{"compound": "VFe5Al4", "space_group": "P4/mmm", "method": "DFT-r2SCAN", "volume [Å3/atom]": 12}
{"compound": "CuAl2O4 spinel", "system": "[111] axis strained uniaxially by -1%", "method": "DFT-PBEsol", "electronic DOS in a window of about ±0.4 eV centered on the Fermi energy [states/eV per atom]": 0.484, "spin polarization near the Fermi level [%]": -69.03, "largest atomic spin magnetic moment [Bohr magnetons]": 0.635, "strain-induced change in total energy [meV atom⁻¹]": 0.650, "uniaxial normal stress (compression negative) [GPa]": -2.113}
{"compound": "Sc4RhCu2Ga", "space_group": "R-3m", "method": "DFT-r2SCAN", "formation energy per atom [eV atom⁻¹]": -0.6}
{"compound": "chalcopyrite AgAlS2", "method": "DD-RSH-CAM", "calculated band-gap energy [eV]": 3.7, "measured": "band gap 3.13 eV (single crystal, room-temperature gap)"}
{"compound": "Zr2C3", "space_group": "Cmcm", "method": "DFT (LDA)", "remark": "doubtful: it includes the strain energy of another functional's geometry", "formation energy per atom [eV atom⁻¹]": -0.1}
{"compound": "CrW3C2N2", "space_group": "P-6m2", "method": "MACE-MPA-0 (machine-learned potential)", "lowest zone-centre optic mode frequency (negative when imaginary) [1/cm]": 76.75}
{"compound": "Mn2Cu2N", "space_group": "P4/mmm", "method": "DFT-PBEsol", "remark": "without LO-TO splitting", "highest Γ-point phonon frequency [1/cm]": 634}
{"compound": "KInS2", "space_group": "Pna2_1", "system": "(100) plane strained biaxially by +1%", "method": "DFT-r2SCAN", "a [Å]": 6.484, "b-axis length [Å]": 10.80, "c lattice constant [Å]": 6.604, "mass density [g/cm^3]": 3.131, "mean nearest-neighbour distance [Å]": 2.640, "minimum first-shell distance around S [Å]": 2.466}